First-principles data

Crystal; Symmetry; System; experimental value; Theory; Remark; Result
Be13Al2Si13P28; P1; (100) surface; -; r2SCAN; may be polar; E_surf 1.35 J/m^2
sodium niobate (NaNbO3); Fd-3m, no. 227; -; NaNbO3 (Pbcm): volume 11.88 Å³/atom (diffraction); r2SCAN; -; mean atomic volume 14.1 Å³/atom
silver tantalate (AgTaO3); R-3, no. 148; -; AgTaO3 (perovskite type): density 9.244 g/cm³ (X-ray cell volume); r2SCAN; -; "density 8.23 g/cm^3; atomization energy per atom 6.08 eV atom⁻¹"
Bi4Ge4O10(BO4)(AsO4); P-1, no. 2; -; -; HSE06; -; "computed lowest direct bandgap 3.14 eV; computed band gap with SOC 2.95 eV; density 6.05 g/cm^3; energy above the convex hull of competing phases 57 meV per atom"
Cr2Ti2O7; P2_1/c, no. 14; pair: Cr Ti; -; a learned potential, in random cells that it relaxed and DFT didn't; -; MLIP ordering energy (MLIP-relaxed cells, no DFT relaxation) 4 meV per atom
Ti8C7N; P4_332, no. 212; -; -; r2SCAN; -; "density 4.97 g/cm^3; energy above the convex hull of competing phases -2 meV per atom; atomization energy per atom 7.10 eV atom⁻¹; density of states at the Fermi energy 0.15 per eV per atom"
PbZn16Hf15O48; R3, no. 146; -; -; r2SCAN; -; E_form -2.76 eV atom⁻¹
Ba4La2Fe3GaO12F2; Pmma, no. 51; -; -; r2SCAN+U; -; modulus of elasticity in tension 153 GPa